r2SCAN+rVV10 run on CsBiCl14 (P1) finished: volume = 33.5 Å^3/atom
r2SCAN+U run on Tl2PbCuN6O12 (Fmmm, #69) finished: volume = 14.0 Å^3/atom [measured: Tl2PbCuN6O12 (Fm-3): volume = 14.06 Å³/atom (diffraction)]
r²SCAN run on Ga4Sr3O9 (P-1, #2) finished: volume = 15.1 Å^3/atom
r²SCAN run on BiAu5 (Cmmm, #65) finished: volume = 19.5 Å^3/atom
r²SCAN run on IrTl2F6 (P-3m1, #164) finished: volume = 16.4 Å^3/atom
r²SCAN run on Ni6Sb (R-3m) finished: volume = 11.7 Å^3/atom
r2SCAN+rVV10 run on C8H9NOS (P-1, #2) finished: volume = 9.6 Å^3/atom [measured: volume = 10.35 Å³/atom (223 K, diffraction)]
r2SCAN+U run on VRbCs2OF5 (I4mm, #107) finished: volume = 19.4 Å^3/atom
r²SCAN run on Zn3CuPt4La2 (P-4m2, #115) finished: volume = 18.9 Å^3/atom
r²SCAN run on MoNiPt6 (P4/mmm) finished: volume = 14.8 Å^3/atom
r²SCAN run on CaZr4S8 (R-3m) finished: volume = 23.7 Å^3/atom
r2SCAN+rVV10 run on C10H8Br2CdN2 (C2/c) finished: volume = 12.1 Å^3/atom [measured: volume = 12.56 Å³/atom (294 K, diffraction)]
r2SCAN+rVV10 run on BaGeAs2 (C2/c, #15) finished: volume = 28.2 Å^3/atom
r²SCAN run on ZnAg2Cs3F9 (P4/mmm, #123) finished: volume = 16.6 Å^3/atom
r²SCAN run on Ru2YCaSi2 (P4mm, #99) finished: volume = 19.5 Å^3/atom
r²SCAN run on W2LaTlO8 (C2/m, #12) finished: volume = 14.7 Å^3/atom